Relaxed structures from a DFT study of In2O3 (Ia-3) with B on 3.12% of the In sites (9.5×10²⁰ cm⁻³); periodic array of neutral dopants, site beside 6 O, at the undoped r2SCAN lattice

They can include metastable forms, forms that only their symmetry keeps from distorting, and reference structures, such as a clean host or a free molecule. Many lattices were held, and may come from another functional.

A doped cell (1 B, 31 In and 48 O atoms), relaxed in r2SCAN on the undoped crystal's lattice:
80
Lattice="10.1568 0 0 0 10.1568 0 0 0 10.1568" pbc="T T T"
In 2.554 2.902 0.05
In 5.097 10.147 0.01
B 0.599 0.599 0.599
O 6.503 3.716 0.945
O 3.726 1.376 0.978
O 1.398 6.56 0.997
O 8.622 8.679 1.087
O 9.654 1.195 1.245
O 1.245 9.654 1.195
O 6.019 6.491 1.342
O 4.013 8.753 1.347
O 6.56 0.997 1.398
O 0.978 3.726 1.376
O 3.735 4.133 1.445
O 8.81 5.961 1.41
In 5.125 2.551 2.196
In 10.057 7.598 2.172
In 7.268 5.068 2.531
In 8.031 10.088 2.489
In 2.902 0.05 2.554
In 2.196 5.125 2.551
In 0.05 2.554 2.902
In 5.076 7.627 2.87
O 6.423 9.194 3.632
O 1.376 0.978 3.726
O 4.133 1.445 3.735
O 6.06 3.667 3.739
O 8.824 4.087 3.65
O 3.739 6.06 3.667
O 0.945 6.503 3.716
O 9.229 8.731 3.771
O 8.753 1.347 4.013
O 1.445 3.735 4.133
O 6.504 6.422 4.101
O 3.65 8.824 4.087
In 10.147 0.01 5.097
In 2.551 2.196 5.125
In 7.627 2.87 5.076
In 5.089 5.089 5.089
In 10.153 5.068 5.084
In 2.531 7.268 5.068
In 7.617 7.962 5.069
In 5.084 10.153 5.068
O 6.491 1.342 6.019
O 8.726 6.409 6.041
O 1.41 8.81 5.961
O 3.667 3.739 6.06
O 9.194 3.632 6.423
O 4.101 6.504 6.422
O 6.041 8.726 6.409
O 3.716 0.945 6.503
O 6.422 4.101 6.504
O 1.342 6.019 6.491
O 8.806 9.185 6.484
O 0.997 1.398 6.56
In 5.068 2.531 7.268
In 10.145 7.61 7.261
In 2.87 5.076 7.627
In 7.962 5.069 7.617
In 2.172 10.057 7.598
In 7.261 10.145 7.61
In 10.088 2.489 8.031
In 5.069 7.617 7.962
O 8.679 1.087 8.622
O 6.409 6.041 8.726
O 1.087 8.622 8.679
O 3.771 9.229 8.731
O 5.961 1.41 8.81
O 4.087 3.65 8.824
O 1.347 4.013 8.753
O 9.185 6.484 8.806
O 8.731 3.771 9.229
O 3.632 6.423 9.194
O 6.484 8.806 9.185
O 1.195 1.245 9.654
In 7.598 2.172 10.057
In 0.01 5.097 10.147
In 7.61 7.261 10.145
In 2.489 8.031 10.088
In 5.068 5.084 10.153

A doped cell (1 B, 31 In and 48 O atoms), relaxed in r2SCAN on the undoped crystal's lattice:
80
Lattice="10.1568 0 0 0 10.1568 0 0 0 10.1568" pbc="T T T"
In 0.007 5.075 0.012
In 2.614 7.883 0.005
B 0.215 9.065 0.18
O 9.086 8.821 0.624
O 3.636 1.334 0.97
O 6.519 3.71 0.957
O 1.438 6.437 1.024
O 1.183 9.178 1.219
O 6.06 6.531 1.319
O 6.379 0.901 1.403
O 9.05 1.533 1.444
O 0.991 3.686 1.358
O 3.762 4.104 1.417
O 8.796 6.114 1.429
O 4.028 8.735 1.368
In 5.101 2.52 2.175
In 0.001 7.522 2.292
In 2.85 0.032 2.498
In 7.269 5.06 2.527
In 7.99 0.112 2.553
In 2.233 5.046 2.564
In 10.141 2.55 2.868
In 5.074 7.619 2.882
O 1.323 0.91 3.613
O 9.17 8.765 3.644
O 6.435 9.193 3.628
O 4.094 1.426 3.713
O 6.056 3.646 3.728
O 8.821 4.147 3.672
O 3.742 6.056 3.666
O 1.001 6.496 3.804
O 1.421 3.716 4.108
O 6.496 6.421 4.092
O 3.615 8.825 4.101
O 8.753 1.35 4.191
In 0.002 0.011 5.108
In 5.072 0.009 5.054
In 2.54 2.18 5.067
In 7.633 2.897 5.104
In 0.015 5.058 5.123
In 5.086 5.065 5.072
In 2.554 7.295 5.137
In 7.604 7.958 5.062
O 6.47 1.352 6.012
O 3.651 3.735 6.029
O 8.727 6.423 6.041
O 1.42 8.82 6.208
O 0.967 1.442 6.365
O 9.211 3.661 6.448
O 4.121 6.492 6.422
O 6.041 8.742 6.413
O 3.738 0.955 6.48
O 6.422 4.111 6.501
O 1.343 6.078 6.534
O 8.802 9.163 6.457
In 5.068 2.531 7.262
In 10.11 7.633 7.296
In 7.266 0.031 7.596
In 7.981 5.047 7.626
In 2.886 5.059 7.613
In 2.19 0.092 7.666
In 5.095 7.608 7.947
In 0.009 2.498 8.011
O 8.71 1.101 8.575
O 6.442 6.05 8.715
O 3.664 9.13 8.731
O 5.965 1.395 8.809
O 4.128 3.672 8.798
O 1.342 4.176 8.752
O 9.203 6.496 8.808
O 1.539 1.44 9.072
O 0.749 8.763 9.086
O 8.739 3.785 9.231
O 3.691 6.391 9.183
O 6.481 8.808 9.206
In 5.036 0.003 10.135
In 7.671 2.136 10.121
In 2.541 2.894 10.14
In 5.123 5.047 10.141
In 7.638 7.282 10.104

A doped cell (1 B, 31 In and 48 O atoms), relaxed in r2SCAN on the undoped crystal's lattice:
80
Lattice="10.1568 0 0 0 10.1568 0 0 0 10.1568" pbc="T T T"
In 7.65 2.208 0.021
In 2.5 2.875 0.02
In 7.708 7.3 0.001
In 5.09 10.138 0.028
In 5.009 5.067 0.106
O 1.445 6.411 0.948
O 3.659 1.341 0.975
O 6.469 3.743 1.012
O 8.738 8.849 0.984
O 0.954 3.67 1.338
O 6.074 6.515 1.251
O 4.107 8.726 1.333
O 6.429 0.972 1.43
O 9.208 1.415 1.356
O 1.349 9.184 1.42
O 3.712 4.083 1.475
O 8.825 6.063 1.461
In 5.087 2.524 2.224
In 0.014 7.614 2.196
In 2.871 0 2.539
In 7.986 0 2.539
In 2.133 5.078 2.539
In 7.306 5.078 2.539
In 0.014 2.543 2.882
In 5.087 7.633 2.855
O 8.825 4.094 3.618
O 3.712 6.073 3.603
O 6.429 9.185 3.648
O 1.349 0.973 3.658
O 4.107 1.431 3.745
O 0.954 6.487 3.741
O 9.208 8.742 3.723
O 6.074 3.642 3.827
O 8.738 1.308 4.094
O 1.445 3.746 4.131
O 6.469 6.414 4.067
O 3.659 8.816 4.103
In 5.009 5.089 4.972
In 5.09 0.019 5.05
In 2.518 2.197 5.091
In 7.708 2.857 5.077
In 10.106 5.07 5.147
In 2.5 7.282 5.058
In 7.65 7.949 5.058
In 0.005 10.153 5.088
O 8.762 6.471 5.985
O 1.401 8.794 6.047
O 6.468 1.444 6.077
O 3.761 3.712 6.065
O 9.267 3.498 6.281
O 0.985 1.411 6.437
O 4.158 6.482 6.399
O 6.043 8.782 6.398
O 3.716 0.927 6.492
O 1.388 6.039 6.505
O 8.798 9.219 6.49
O 6.54 4.264 6.683
In 4.996 2.425 7.336
In 10.091 7.564 7.282
In 2.138 0 7.618
In 7.288 0 7.618
In 2.904 5.078 7.618
B 6.813 5.078 7.618
In 4.996 7.732 7.899
In 10.091 2.593 7.953
O 6.54 5.893 8.552
O 8.798 0.938 8.745
O 1.388 4.117 8.73
O 3.716 9.229 8.743
O 6.043 1.375 8.837
O 4.158 3.675 8.836
O 0.985 8.746 8.798
O 9.267 6.659 8.954
O 1.401 1.363 9.188
O 3.761 6.445 9.17
O 6.468 8.712 9.158
O 8.762 3.686 9.25
In 0.005 0.004 10.148
In 10.106 5.087 10.088
In 2.518 7.96 10.144

A doped cell (1 B, 31 In and 48 O atoms), relaxed in r2SCAN on the undoped crystal's lattice:
80
Lattice="10.1568 0 0 0 10.1568 0 0 0 10.1568" pbc="T T T"
In 5.097 0.002 0.005
In 7.664 2.187 0.012
In 2.54 2.892 0.006
In 2.546 7.95 0.01
In 0.016 10.155 0.022
O 3.666 1.345 0.972
O 6.504 3.739 0.967
O 1.456 6.412 0.993
O 8.728 8.821 1.002
O 6.077 6.51 1.199
O 4.113 8.743 1.329
O 6.432 0.976 1.428
O 9.208 1.387 1.381
O 0.995 3.647 1.365
O 3.764 4.121 1.413
O 8.822 6.043 1.446
O 1.343 9.166 1.455
In 5.089 2.546 2.195
In 10.143 7.592 2.205
In 2.872 0.014 2.538
In 2.185 5.063 2.53
In 7.295 5.073 2.503
In 7.968 10.143 2.557
In 5.08 7.634 2.824
In 0.014 2.523 2.892
O 8.834 4.124 3.644
O 3.71 6.088 3.61
O 1.336 0.953 3.681
O 4.101 1.454 3.736
O 6.398 9.201 3.657
O 6.067 3.666 3.768
O 0.906 6.454 3.784
O 9.157 8.665 3.79
O 6.477 6.44 4.02
O 8.723 1.315 4.126
O 1.47 3.723 4.122
O 3.644 8.832 4.098
In 5.031 5.105 5
In 2.478 7.308 5.047
In 5.069 0.051 5.057
In 2.531 2.184 5.109
In 7.678 2.933 5.106
In 0.014 4.976 5.14
In 7.551 7.939 5.099
In 10.141 10.139 5.105
O 3.719 3.75 6.05
O 6.498 1.458 6.073
O 1.391 8.799 6.08
O 9.294 3.508 6.304
O 8.105 6.25 6.419
O 4.051 6.53 6.379
O 6.011 8.814 6.403
O 3.752 0.991 6.517
O 0.982 1.389 6.45
O 6.52 4.413 6.541
O 1.233 6.067 6.516
O 8.79 9.079 6.506
B 7.137 5.541 7.132
In 5.097 2.555 7.301
In 10.129 7.614 7.382
In 2.195 0.025 7.641
In 7.278 0 7.623
In 2.884 5.104 7.602
In 5.046 7.674 7.914
In 10.123 2.577 7.976
O 6.552 6.016 8.323
O 8.823 0.895 8.727
O 1.411 4.132 8.727
O 3.747 9.208 8.74
O 6.062 1.415 8.823
O 4.152 3.677 8.803
O 1.029 8.775 8.836
O 9.348 6.66 9
O 1.42 1.366 9.209
O 3.74 6.435 9.162
O 6.49 8.765 9.167
O 8.869 3.621 9.325
In 5.113 5.055 10.119
In 10.143 5.065 10.129
In 7.696 7.272 10.09
